DFT results

Crystal	Space group	Theory	Computed band-gap energy [eV]	experiment
wurtzite MgTe	-	G0W0 with spin-orbit coupling	3.82	band gap = 3.49 eV (β, wurtzite, direct)
Li2CdSnS4	C2	hybrid DFT (HSE06)	2.89	Li2CdSnS4 (Pmn21): band gap = 3.26 eV (powder, diffuse reflectance)
CdI2-type GeI2	P-3m1	r2SCAN+rVV10	2.18	band gap = 2.59 eV (optical measurement)
TlGaO₃	No. 33	hybrid DFT (HSE06)	1.64	-